{"compound": "Y2CBr2", "space_group": "R-3m", "method": "HSE", "theoretical VBM–CBM gap [eV]": 1.58}
{"compound": "Sr5Ga2Ge", "space_group": "I4/mcm", "system": "(102) surface", "method": "r²SCAN", "γ_surf [J m⁻²]": 0.53}
{"compound": "Zn3BeTe4", "space_group": "R3m", "method": "r2SCAN+rVV10", "calculated density [g/cc]": 5.56, "signed distance to the hull of all other phases (positive above) [meV per atom]": 20, "cohesive energy [eV/atom]": 2.86}
{"compound": "FeB-type TiSi (210)", "space_group": "Pnma", "method": "RPBE", "C adsorption energy (RPBE) [eV]": 2.69}
{"compound": "Li2BiSbSe4", "space_group": "R-3m", "system": "neutral Sb vacancy (VSb), Sb-rich chemical potentials", "method": "r2SCAN+rVV10", "energy of formation [eV]": 1.67}
{"compound": "LiZn2O2(OH)", "space_group": "Cmc21", "method": "HSE", "theoretical minimum direct energy gap [eV]": 3.42}
{"compound": "Pd4Pb", "space_group": "I4/m", "method": "r²SCAN", "average volume per atom [Å3/atom]": 16.4}
{"compound": "LuScCu4", "space_group": "F-43m", "method": "r²SCAN", "B0 [GPa]": 111}
{"compound": "CdI", "space_group": "P-3m1", "method": "a fit to the RPA's screening (on r2SCAN's bands)", "reciprocal screening length [Å⁻¹]": 1.14}
{"compound": "Ti2SnB3 (0001)", "space_group": "P-3m1", "method": "r²SCAN", "E_vac − EF [eV]": 4.81}
{"compound": "Y3CuSiSe7", "space_group": "P63", "system": "substitutional As impurity at the Se site (AsSe)", "method": "the study of a defect (r2SCAN, against HSE06's band edges)", "ΔHf of the defect at EF = E_VBM + Eg/2 in its most favorable growth limit [eV]": 0.96, "acceptor PL peak energy [eV]": 1.40}
{"compound": "Mn13Ge2", "space_group": "P-1", "method": "r²SCAN", "E_f [eV/atom]": -0.04}
{"compound": "Sr2IrTaO6 (100)", "space_group": "P21/c", "method": "r²SCAN", "γ_surf [J m⁻²]": 1.76}
{"compound": "Al2O3", "space_group": "P-1", "lab value": "Al2O3 (R-3c): shear modulus 160 GPa (density 4000 kg/m3, read from graph); Al2O3 (sapphire, R-3c): Young's modulus 379 GPa (single crystal)", "method": "r²SCAN", "modulus of elasticity in shear [GPa]": 117, "Young's modulus of elasticity [GPa]": 293}
{"compound": "CaMn2O4", "space_group": "Fdd2", "system": "compare: structure", "lab value": "CaMn2O4 (Pbcm): volume 10.84 Å³/atom (280 K, diffraction)", "method": "GGA-PBEsol", "volume calculated with the PBEsol functional [Å3/atom]": 11.58, "formation energy calculated with the PBEsol functional [eV/atom]": -2.095, "PBEsol max. site moment [μB]": 2.93}
{"compound": "Fe2W2MoO12", "space_group": "P-1", "method": "r2SCAN+U", "calculated density [g/cc]": 4.35, "signed distance to the hull of all other phases (positive above) [meV per atom]": 29}
{"compound": "Cs2Ir5O10", "space_group": "C2/m", "method": "r²SCAN", "E_f [eV/atom]": -1.00}
{"compound": "KBa14Bi6In6IO42", "space_group": "R-3", "method": "r2SCANh", "theoretical VBM–CBM gap [eV]": 1.94}
{"compound": "KBa2Cr4P4", "space_group": "I4mm", "method": "r2SCAN+rVV10", "theoretical VBM–CBM gap [eV]": 0.00}
{"compound": "Ca3Al2Si3O12 garnet", "system": "ion: Mn4+", "method": "a hybrid's calculation of manganese's light (HSE06 ΔSCF on r2SCAN+U's structure, scaled to measurement)", "E(²E) of Mn⁴⁺ [eV]": 1.82}
{"compound": "YMgCo4", "space_group": "F-43m", "lab value": "ordered moment 1 μB (for Co, spontaneous magnetization per Co atom)", "method": "r²SCAN", "maximum local magnetic moment [μB]": 1.72, "spontaneous magnetization [T]": 0.75, "absolute DOS spin polarization at EF [%]": 65, "energy change from FM to the most stable non-FM ordering [meV per magnetic atom]": 63.6}
{"compound": "K2SiO3", "space_group": "Cmce", "system": "He interstitial (He_i)", "method": "r²SCAN", "change in total cell magnetisation on addition of one helium atom [μB]": 0.00}
{"compound": "CuGaAl2Si2O10", "space_group": "Pca21", "method": "r²SCAN", "modulus of elasticity in shear [GPa]": 78, "Young's modulus of elasticity [GPa]": 199}
{"compound": "Ca2PdAu", "space_group": "P4/mmm", "system": "(100) surface, sites: 2", "method": "RPA, on RPBE's structures", "remark": "relaxed again to a volume 8% larger than its try's", "hydrogen adsorption energy in the random phase approximation [eV]": -0.34, "ΔE_ads of CO at the RPA level [eV]": -0.59, "atomic hydrogen adsorption energy minus CO adsorption energy within the random-phase approximation (RPA) [eV]": 0.26}
{"compound": "CsTe2O6", "space_group": "R-3m", "method": "r²SCAN", "modulus of elasticity in shear [GPa]": 74, "Young's modulus of elasticity [GPa]": 184}
{"compound": "CaTi2Ta4N10", "space_group": "Cm", "method": "r²SCAN", "average volume per atom [Å3/atom]": 12.1}
{"compound": "orthorhombic CaGeO3 perovskite", "method": "DD-r2SCANH with spin-orbit coupling", "theoretical VBM–CBM gap [eV]": 5.01}
{"compound": "Ni12Ge4SiTe7", "space_group": "R3m", "method": "r²SCAN", "E_f [eV/atom]": -0.20}
{"compound": "Ba16AgAl6NbSb8S40", "space_group": "Cm", "method": "HSEsol", "E_f [eV/atom]": -1.52}
{"compound": "Ag3AsO4", "space_group": "I-42m", "system": "(110) surface", "method": "r²SCAN", "γ_surf [J m⁻²]": 0.44}
{"compound": "Pt2As", "space_group": "I4/mmm", "method": "r²SCAN", "E_f [eV/atom]": -0.18}
{"compound": "Ga6ThTe8", "space_group": "P-3m1", "method": "r2SCAN+D4", "E_f [eV/atom]": -0.55}